* La3SnC (space group Imm2), fixed La3SnO cell: HSE calculated energy band gap 0.00 eV
* Pt4Rh6LiAu (space group I4/mmm): vdW-DF (remark: doubtful: it includes the strain energy of another functional's geometry) formation energy 0.05 eV atom⁻¹
* beta-vanadium pentoxide, uniaxial strain ∥ [100]: +1.2%: r²SCAN+D3(BJ) (remark: without LO-TO splitting) highest-frequency Γ mode without LO–TO splitting 1102 cm⁻¹ [observed: unstrained V2O5 (P21/m): highest zone-centre phonon = 1017 cm⁻¹ (powder, Raman spectroscopy)]
* rhombohedral silver fulminate (AgNCO), at 12 GPa: r²SCAN lowest zone-center optical phonon frequency (negative if imaginary) -39.37 cm⁻¹, mean clamped-ion dielectric constant 4.467, long-wavelength refractive index n_∞ averaged over polarisation directions 2.114, Δn (n_e − n_o) 0.551